First-principles data

Crystal; Symmetry; System; Theory; Remark; Result; measured
FeMnTe2(11-20); P-3m1, #164; 8.3 Å film; PBE; -; "density of states N(E) averaged over approximately EF ± 0.2 eV 1.052 states/eV per atom; spin polarisation of the electronic states near the Fermi level -32.24 %; largest on-site spin moment 3.797 μB"; -
β-In2CdSe4; I-4, #82; neutral indium on the cadmium site, 35-atom cell, from the pure elements; rVV10; doubtful: it includes the strain energy of another functional's geometry; defect formation enthalpy ΔHf 0.63 eV; -
In2Ga3ScN6; Pm, #6; -; RPBE; doubtful: it includes the strain energy of another functional's geometry; formation energy 0.02 eV per atom; -
Rh2WTi(110); P4/mmm, #123; 7.9 Å film; PBEsol; -; γ_surf 2.84 J/m^2; -
rutile HfO2; P42/mnm; (001) surface, 9.6 Å film; PBEsol; -; ionization potential 6.08 eV; -
BaTe3(100); P-42_1m, #113; 7.9 Å film; PBEsol; -; theoretical direct band gap 1.052 eV; -
BiSb3Se3Te3; Pm, #6; atomically thin sheet, 1 layer; LAK; -; theoretical direct band gap 1.221 eV; -
ordered Al0.75Ga0.25P(010); Cm, #8; 9.6 Å film; PBE0@PBE; -; theoretical band-gap energy 3.12 eV; -
ordered Sn0.5Ge0.5Al0.5In0.5O3; R3, #146; -; PBEsol; -; "crystal density 6.138 g/cm3; avg. NN distance rNN 1.963 Å; lattice parameter a 5.161 Å; lattice constant c 15.10 Å; average distance from In to its 6 nearest neighbors 2.250 Å; average distance from Al to its 6 nearest neighbors 1.944 Å"; -
PtSeTe(11-20); P3m1, #156; 3.9 Å film; LDA; doubtful: it includes the strain energy of another functional's geometry; γ_surf 0.81 J/m^2; -
delta′-NbN; -; -; WC; -; density of states N(E) averaged over approximately EF ± 0.4 eV 0.209 states/eV per atom; -
ordered BeSe0.75S0.25; P-43m, #215; -; PBE; -; "highest zone-center phonon frequency of the computed cell 612.6 cm⁻¹; mixing enthalpy with respect to F-43m BeSe and F-43m BeS 11.61 meV per atom"; -
hexagonal NiTe(10-10); -; 6.9 Å film; PBEsol; -; γ_surf 0.57 J/m^2; -
PdTh(001); Pnma, #62; 5.8 Å film; PBEsol; -; density of states N(E) averaged over approximately EF ± 0.2 eV 1.399 states/eV per atom; -
monoclinic WZnO4; -; -; MS2; doubtful: it includes the strain energy of another functional's geometry; formation energy -1.98 eV per atom; formation enthalpy = -1273.8 kJ/mol (monoclinic, 298 K)
TaWMo2S8; P3m1; Sb substituting for S (site 4 of 8), 4.17% Sb; r2SCAN+D3(BJ); doubtful: the average over energy may be far from the value at the Fermi level itself, and can even change the other way; density of states N(E) averaged over approximately EF ± 0.4 eV 0.184 states/eV per atom; -
Ti4NbZr2HfSi8; Pmm2, #25; -; PBE; -; average distance from Hf to its 12 nearest neighbors 2.914 Å; -
Zn3CdSe2STe; Pmm2; -; r2SCAN; -; mixing enthalpy with respect to Pmm2 Cd4Se2STe and Pmm2 Zn4Se2STe -0.218 meV per atom; -
VTiO4(010); Cmmm, #65; 6.6 Å film; PBE; -; ionization potential 5.24 eV; -
As; -; substitutional tellurium atom in a sheet, under +2% of biaxial strain in its plane, 1 in 32; PBEsol; doubtful: it includes the strain energy of another functional's geometry; substitution energy 0.78 eV; -
NiMnP; P-62m, #189; -; r2SCAN; -; "density of states N(E) averaged over approximately EF ± 0.4 eV 0.481 states/eV per atom; spin polarisation of the electronic states near the Fermi level -3.42 %; largest on-site spin moment 3.466 μB"; -
NbMoCN; P63mc; -; PBE; -; density of states N(E) averaged over approximately EF ± 0.2 eV 0.276 states/eV per atom; -
Ti3Hg; Pm-3m, #221; zinc atom occupying a mercury lattice site, 1 in 8; PET-OMat-S (machine-learned potential); -; substitution energy -0.25 eV; -
SnO2; P3121; -; MACE-MPA-0 (machine-learned potential); -; V/N 19.4 Å3/atom; SnO2 (P42/mnm): volume = 11.92 Å³/atom (diffraction)
ordered Sn0.5Ge0.5S0.5Se0.5(11-20); R3m, #160; 6.0 Å film; LDA; -; CBM depth below vacuum 4.41 eV; -
rutile GeO2(100); P4_2/mnm, #136; 8.9 Å film; r2SCAN; -; theoretical band-gap energy 3.02 eV; bulk GeO2 (rutile, P42/mnm): band gap = 4.68 eV
AlInO3; R3c, #161; -; revPBE; -; V/N 10.8 Å3/atom; -
ordered Ge0.625Si0.375; Pmm2, #25; arsenic atom occupying a germanium lattice site (next to 4 Ge), 1 in 20; PET-OMat-S (machine-learned potential); -; substitution energy 0.22 eV; -
ZnMg3Cd2O6; Cm, #8; -; RPBE; -; electron effective mass m* 0.24 m₀; -
ordered Hf0.5Zr0.5GeO4; I-4, #82; neutral germanium vacancy defect (site 2 of 2), 24-atom cell; PBEsol; -; "net spin magnetisation per cell 3.995 μB; largest on-site spin moment 0.580 μB"; -
zinc-blende CdSe(110); F-43m, #216; 11.0 Å film; PBE+D3(BJ); -; CBM depth below vacuum 4.48 eV; CdSe (hexagonal, P63mc): electron affinity = 4.95 eV
ordered W0.5Mo0.5Se2; Pmma, #51; atomically thin sheet, 2 layers; PBE+D3(BJ); -; CBM depth below vacuum 3.87 eV; -